Computed values

Experiment gives NiBr2 (R-3m) a volume of 24.21 Å³/atom (diffraction). tetragonal nickel bromide (NiBr2) (space group I4_1/amd, no. 141) was studied in r2SCAN+rVV10, where its volume equals 23.0 Å³/atom.
orthorhombic V2SiO4 (space group Fddd, no. 70) was studied in r2SCAN+U, where its energy of formation equals -2.45 eV/atom.
triclinic Cs2KOF (space group P-1, no. 2) was studied in r2SCAN meta-GGA, where its volume equals 28.1 Å³/atom.
Within GGA-PBE, orthorhombic Rh2Te3 (space group Pbcn, no. 60) is found to have a shear modulus of 45.3 GPa and a Young's modulus of 119 GPa.
Within r2SCAN+rVV10, rhombohedral Cs5CuAs2 (space group R-3m, no. 166) is found to have a theoretical band gap of 1.01 eV.
orthorhombic CsCuO2 (space group Cmcm, no. 63) was studied in HSE06 hybrid DFT, where its bulk modulus in HSE06 equals 33 GPa, its shear modulus in HSE06 equals 13 GPa and its Young's modulus in HSE06 equals 35 GPa.
tetragonal Cu2CdO2 (space group I4_1/amd, no. 141) was studied in r2SCAN meta-GGA, where its energy of formation equals -0.71 eV/atom.
hexagonal LiCa2P (space group P6_3/mmc, no. 194) was studied in GGA-PBE, where its volume equals 26.2 Å³/atom.
trigonal Tl2ReF6 (space group P-3m1, no. 164) was studied in r2SCAN meta-GGA, where its energy of formation equals -2.25 eV/atom.
Within r2SCANh, tetragonal BeClF (space group P4_1, no. 76) is found to have a theoretical band gap of 7.71 eV.
triclinic Lu2NbO5(OH) (space group P-1, no. 2) was studied in HSE06 hybrid DFT, where its theoretical least direct gap equals 5.09 eV.
Within r2SCAN+rVV10, cubic Cs3RbI4 (space group Pm-3m, no. 221) is found to have a volume of 54.8 Å³/atom.
Within r2SCAN meta-GGA, tetragonal Mg5Ir2Pt (space group I4_1/amd, no. 141) is found to have an energy of formation of -0.47 eV/atom.
Within GGA-PBE, CuAlTeS (space group Pnma) is found to have an energy of formation of -0.52 eV/atom.
tetragonal Zn2TeS (space group I-42d, no. 122) was studied in HSEsol, where its net moment equals 0.00 μB/atom.
Within r2SCAN+rVV10, orthorhombic Pa3O5Cl5 (space group Amm2, no. 38) is found to have a density of 5.52 g/cm³ and a cohesive energy of 6.20 eV/atom.